Simulation summary

At the PET-OMat-S (machine-learned potential) level, HfTiS2Se2 (C2, monoclinic) (remark: without LO-TO splitting) shows a highest optical phonon frequency at Γ of 389 cm^-1.

At the DFT-LDA level, Nb3Zr2N5 (R-3m) shows a density of states within about 0.2 eV of the Fermi energy of 0.402 states/eV per atom.

According to r2SCAN meta-GGA, MgCdZnO3 (P21, monoclinic) (-1.5% biaxial strain in the (001) plane) has a unit cell dimension a of 3.314 Å, a b of 5.304 Å, a unit cell dimension c of 9.019 Å, a mass per unit volume of 5.329 g/cc, an average distance from each atom to its closest neighbor of 1.997 Å and a shortest Mg–neighbor distance in the first coordination shell of 1.937 Å.

According to SCAN, CuPt-ordered In2PAs (R3m) (+1% biaxial strain in the (0001) plane) has a calculated electronic band gap of 0.35 eV.

At the MACE-MPA-0+D3(BJ) (machine-learned potential) level, MoWS2Te2 (P-6m2) (+1.5% biaxial strain in the (0001) plane) shows an average volume per atom of 21.3 Å³ per atom.

At the DFT-LDA level, hexagonal GaN shows an average volume per atom of 11.1 Å³ per atom. In experiments on GaN (P63mc), the volume is 11.52 Å³/atom (diffraction).

According to PET-OMat-S (machine-learned potential), MgIrAs2 (R3m, rhombohedral) has a lowest zone-centre optic mode frequency (negative when imaginary) of 36.85 cm^-1.

At the HSE03 level, In3GaN4 (Pm) (+4.5% shear strain between [001] and [010]) shows a calculated direct band gap of 0.797 eV.

At the PBE+D3(BJ) level, Ga2AlP3 (P3m1) shows a calculated electronic band gap of 1.51 eV.

According to DFT (PBE), PtTaRu2 (Fm-3m, cubic) (on the lattice of TiTaRu2) has an average distance from each atom to its closest neighbor of 2.710 Å and a mean distance between the platinum site and the 8 closest atoms of 2.710 Å.

At the r2SCAN meta-GGA level, TiCrCSi (R3m, rhombohedral) (-4.5% uniaxial strain along [0001], other dimensions held) shows an average distance from each atom to its closest neighbor of 2.118 Å, a shortest Si–neighbor distance in the first coordination shell of 2.473 Å and a maximum first-shell bond length around silicon of 2.961 Å.

At the DFT (PBE) level, hexagonal CrSi2 shows a calculated electronic band gap of 0.35 eV. Experimentally, it has a band gap of 0.35 eV (C40 hexagonal, indirect).

At the PBE+D3(BJ) level, SnSe2 (P63mc, hexagonal) (on the lattice of SnS2) shows a c44 of 22.09 GPa.

According to vdW-DF, AgCuHgI4 (P222) (remark: doubtful: it includes the strain energy of another functional's geometry) has a formation energy from the elements of -0.63 eV per atom.

At the PBEsol+D3 level, an isolated sheet of BiSbTe3 (remark: doubtful) shows an ionization energy of 5.08 eV.

At the DFT (PBEsol) level, Sr2HfSnO6 (P4/mmm) (at 5 GPa) (remark: doubtful) shows a directionally averaged hole effective mass (harmonic mean) of 1.234 mₑ.

At the r2SCAN+D3(BJ)-ATM level, CaSrTi2O6 (Amm2, orthorhombic) (-3% biaxial strain in the (001) plane) shows a conduction-band effective mass of 0.63 mₑ.

At the DFT (PBEsol) level, a sheet of SbNbC2 (remark: doubtful) shows an electron affinity (EA) of 5.12 eV.

At the r2SCAN meta-GGA level, Li2HfMoO6 (R3, rhombohedral) (+0.8% biaxial strain in the (0001) plane) shows a calculated direct band gap of 3.571 eV.

According to DFT (PBE), PbFCl (P63/mmc) has an average volume per atom of 21.9 Å³ per atom. Measurements on PbFCl (P4/nmm) find a volume of 20.32 Å³/atom (diffraction).

According to DFT-LDA, Gd2CuO4 (I4/mmm, tetragonal) has a maximum local spin moment of 6.770 μB.

At the DFT-LDA level, NaInF4 (R-3m, rhombohedral) shows an average volume per atom of 12.0 Å³ per atom.

According to DFT (PBE), RbLaSn2O6 (P4/mmm, tetragonal) (remark: without LO-TO splitting) has a highest optical phonon frequency at Γ of 678 cm^-1.

At the HSE06@PBE level, Rb2LiBiCl6 (P4/mmm) (on the lattice of Cs2LiBiCl6) shows a calculated direct band gap of 2.084 eV.

At the DFT (PBEsol) level, Ga4Al2P5As (Pmm2, orthorhombic) (at 1 GPa) shows a calculated electronic band gap of 1.31 eV.

According to EAM (force field), TiCoAgAl (P4mm) (remark: doubtful: it relaxed to a cell whose proportions differ from the given one's by over 8%) has a Hill shear modulus of 37.21 GPa, a modulus of elasticity (Hill average) of 100.1 GPa, a c11 of 181.7 GPa, a c12 of 62.17 GPa, a c13 of 92.23 GPa and a c33 of 122.6 GPa.

At the HSE06 hybrid DFT level, CuAu-ordered AlInAs2 (P-4m2, tetragonal) shows a calculated electronic band gap of 1.40 eV.

According to PET-OMAD-S (machine-learned potential), SnGe (Pmma, orthorhombic) has an average volume per atom of 28.6 Å³ per atom.

At the DFT (PBEsol) level, Ti3Nb3Al2C4 (P3m1, trigonal) shows an average volume per atom of 12.8 Å³ per atom.

At the MACE-MPA-0 (machine-learned potential) level, CdHg5Te6 (P31m, trigonal) shows a Hill shear modulus of 13.00 GPa, a modulus of elasticity (Hill average) of 34.64 GPa, a c11 of 54.78 GPa, a c12 of 29.72 GPa, a c13 of 21.08 GPa and a c33 of 56.99 GPa.

At the HSE06@PBE level, K2PtC2 (P-3m1, trigonal) shows a calculated direct band gap of 1.743 eV.

According to PBEsol+D3(BJ), an isolated sheet of Ga4TeSeS2 (+4% biaxial strain in its plane) has a directionally averaged hole effective mass (harmonic mean) of 0.225 mₑ, an energy relative to the unstrained structure of 24.68 meV atom⁻¹ and a mean normal membrane stress (tension positive) of 3.187 N/m.